Calculated properties

## orthorhombic ZnCd3SeTe3 in Pmm2, No. 25
HSE06 hybrid DFT results
theoretical band gap E_g: 1.49 eV

## TiAu2 in I4/mmm, -1.2% biaxial strain in the (100) plane
r2SCAN meta-GGA results
lattice parameter c: 8.485 Å
ρ: 14.54 g/cm^3
mean nearest-neighbour distance: 2.804 Å
minimum distance from Au to its nearest neighbors: 2.799 Å
maximum distance from Au to its first-shell neighbors: 2.843 Å
strain perpendicular to the (100) plane: 2.152 %
experimental value: unstrained TiAu2 (I4/mmm): a = 3.43, c = 8.538 Å (diffraction)

## monoclinic GeSe2O6 in P21/c, No. 14, -0.5% biaxial strain in the (100) plane
PBEsol0 results
theoretical direct gap E_g,dir: 6.570 eV
experimental value: unstrained GeSe2O6 (P21/c): band gap = 5.27 eV (powder, optical diffuse reflectance)

## tetragonal Sc2TiInO in P4/mmm, No. 123
DFT (PBEsol) results
volume: 16.1 A^3/atom

## orthorhombic VRuIr2O8 in Immm, No. 71
HSE06 hybrid DFT results
remark: doubtful: the cells may be in different spin or electronic states, so their differences needn't come from the stated change
mean density of states in a window of roughly ±0.4 eV centred on E_F: 0.143 states/eV per atom

## rock-salt ZrN, +1.6% biaxial strain in the (110) plane, other dimensions held
r2SCAN+SOC results
theoretical band gap E_g: 0.00 eV
experimental value: unstrained ZrN (NaCl type, Fm-3m): band gap = 0 eV (a metal, no gap)

## monoclinic SnPt3Te8 in C2/m, No. 12
r2SCAN+D3(BJ)-ATM results
volume: 26.8 A^3/atom

## tetragonal IrNiCu4 in P4/mmm, No. 123
optPBE-vdW results
mean density of states in a window of roughly ±0.4 eV centred on E_F: 0.878 states/eV per atom

## tetragonal NbIr2 in I41/amd, No. 141
HSE06 hybrid DFT results
theoretical band gap E_g: 0.00 eV

## rhombohedral V6WO12 in R-3, No. 148
HSEsol results
volume: 9.9 A^3/atom

## orthorhombic BeCd2O3 in Imm2, No. 44, -2.4% biaxial strain in the (001) plane, other dimensions held
r2SCAN meta-GGA results
E(ε) − E(0): 12.54 meV/atom
mean in-plane normal stress in the tension-positive convention: -7.147 GPa

## Heusler Co2FeIn in Fm-3m
v2-sregTM results
mean density of states in a window of roughly ±0.2 eV centred on E_F: 0.431 states/eV per atom
Fermi-surface average of v_F: 4.709 10⁵ m/s
spin polarization near the Fermi level: -5.14 %
maximum atom-resolved spin moment: 2.841 μB

## cubic NbCoCu4 in F-43m, No. 216
SevenNet-0 (machine-learned potential) results
remark: without LO-TO splitting
highest optical phonon frequency at Γ: 369 cm^-1

## rhombohedral Zn7S6Se in R3m, No. 160
r2SCAN+D3(BJ) results
volume: 19.7 A^3/atom

## rhombohedral MoPd4 in R-3m, No. 166, +1.5% biaxial strain in the (0001) plane
DFT (PBEsol) results
lowest zone-center optical phonon frequency (negative if imaginary): 59.69 cm^-1

## tetragonal Ni3Ge in I4/mmm, No. 139
DFT-LDA results
mean density of states in a window of roughly ±0.2 eV centred on E_F: 0.666 states/eV per atom
Fermi-surface average of v_F: 3.634 10⁵ m/s

## rhombohedral GaAl3AsSb3 in R3m, No. 160, -3% uniaxial strain along [1-100]
r2SCAN meta-GGA results
unit cell dimension a: 4.190 Å
lattice parameter c: 42.09 Å
ρ: 4.511 g/cm^3
mean nearest-neighbour distance: 2.564 Å
minimum distance from Ga to its nearest neighbors: 2.603 Å
maximum distance from Ga to its first-shell neighbors: 2.643 Å

## RhNi3Al4 in Im-3m
DFT (PBEsol) results
resistivity ρ at 300 K: 12.3 micro-ohm cm

## hexagonal Nb4B2SnS in P-6m2, No. 187
MACE-MPA-0 (machine-learned potential) results
E_form: -0.62 eV/atom

## orthorhombic LaLuAg2O2 in Imma, No. 74
DFT (PBEsol) results
E_form: -1.99 eV/atom

## orthorhombic MgRuAl in Pmmm, No. 47
r2SCAN+SOC results
net magnetization: 0.11 μB/atom

## Sc2TeS in P63/mmc
BEEF-vdW results
mean density of states in a window of roughly ±0.2 eV centred on E_F: 0.381 states/eV per atom

## Bi2Te3-type In2Te3
rVV10 results
volume: 32.2 A^3/atom
experimental value: In2Te3 (F-43m): volume = 35.18 Å³/atom (diffraction)

## tetragonal NiFe2ZnN in P4/mmm, No. 123
PBEsol+DMFT results
largest lasting magnetic moment of any d shell in the paramagnetic regime: 1.682 μB
largest instantaneous d-shell moment m_inst: 2.258 μB
ratio of the quasiparticle effective mass to the band mass: 4.033

## monoclinic Na2In3Br2Cl3 in Cm, No. 8
r2SCAN meta-GGA results
E_form: -1.32 eV/atom

## PbFCl-type LaSF
SOGGA results
volume: 18.2 A^3/atom
experimental value: volume = 19.09 Å³/atom (diffraction)

## orthorhombic FrHO in Cmc21, No. 36
PBEsol+SOC results
volume: 18.6 A^3/atom

## trigonal V2MoS5Te in P3m1, No. 156
DFT-LDA results
mean density of states in a window of roughly ±0.2 eV centred on E_F: 0.621 states/eV per atom
spin polarization near the Fermi level: -17.11 %
maximum atom-resolved spin moment: 0.630 μB

## rhombohedral Lu6WO12 in R-3, No. 148
BEEF-vdW results
E_form: -3.36 eV/atom

## orthorhombic Fe3CoNi2 in Pmmm, No. 47
DFT (PBEsol) results
volume: 10.8 A^3/atom

## hexagonal Ir2Si3 in P63/mmc, No. 194
PET-OMat-S (machine-learned potential) results
bulk modulus B_0: 187 GPa

## monoclinic Sn5GeSi3C in Cm, No. 8, -3% biaxial strain in the (001) plane
HSE12 results
theoretical band gap E_g: 0.00 eV